Calculations on PbIn$_{2}$O$_{4}$ [Cc, #9] with DFT-PBE yield an average nearest-neighbor distance at the 4-coordinate In site of 2.082 Å. Calculations on cubic cesium calcium chloride with DFT-HSE06 yield a calculated min. direct gap of 7.328 eV. With PBE+D3(BJ), we obtain for SnPtTe$_{4}$ [P2/m, #10] (-1% uniaxial strain along [010]) a near-Fermi-level density of states (DOS, window half-width ≈ 0.2 eV) of 0.371 states/eV per atom, a strain energy of 0.706 meV atom⁻¹ and a σ (uniaxial, tension positive) of -0.772 GPa. With MACE-MPA-0 (machine-learned potential), we obtain for Ta$_{2}$VC$_{3}$ [Immm, #71] (-1.2% biaxial strain in the (001) plane) a strain energy of 6.008 meV atom⁻¹ and a mean biaxial stress (tension positive) of -7.703 GPa. With HSE06@PBE, we obtain for ordered Hf$_{0.25}$Zr$_{0.75}$O$_{2}$ [I-42m, #121] a calculated min. direct gap of 6.197 eV. With DFT-PBE, we obtain for Ba$_{2}$MgIrO$_{6}$ [Fm-3m, #225] (remark: not the ground state) a near-Fermi-level density of states (DOS, window half-width ≈ 0.2 eV) of 0.334 states/eV per atom, a spin polarization around the Fermi energy of 21.94 % and a highest spin magnetic moment among all atomic sites of 1.307 Bohr magnetons. Calculations on Mn$_{2}$FePtZn$_{4}$ [Pmmm, #47] (-1% uniaxial strain along [100]) with DFT-PBEsol yield a longest Pt–neighbour distance in the first coordination sphere of 2.677 Å and an average transverse strain of 0.322 %. With DFT-r2SCAN, we obtain for PtCu$_{6}$ [R-3m, #166] (-2% biaxial strain in the (0001) plane) a near-Fermi-level density of states (DOS, window half-width ≈ 0.2 eV) of 0.307 states/eV per atom, a strain energy of 11.20 meV atom⁻¹ and a mean biaxial stress (tension positive) of -7.590 GPa. Calculations on manganese arsenide (MnAs) [P6$_{3}$/mmc, #194] (started as P63/mmc) with optB88-vdW yield an atomic volume of 16 Å³ per atom. Measurements on MnAs (Pnma) find a volume of 16.73 Å³/atom (diffraction). Calculations on SrAg$_{2}$Hg [Cmcm, #63] (+1.2% uniaxial strain along [001]) with DFT (LDA) yield a near-Fermi-level density of states (DOS, window half-width ≈ 0.2 eV) of 0.404 states/eV per atom. Calculations on yttrium tantalate (YTaO$_{4}$) [P-4m2, #115] (at 3 GPa) with DFT-PBE yield an atomic volume of 11 Å³ per atom. In experiments on YTaO4 (P2/c) at ambient pressure, the volume is 12.25 Å³/atom (diffraction). Calculations on HfTa$_{4}$W$_{2}$C$_{7}$ [R3m, #160] (-0.75% biaxial strain in the (0001) plane) with PET-OMat-S (machine-learned potential) yield a strain energy of 2.160 meV atom⁻¹ and a mean biaxial stress (tension positive) of -4.124 GPa.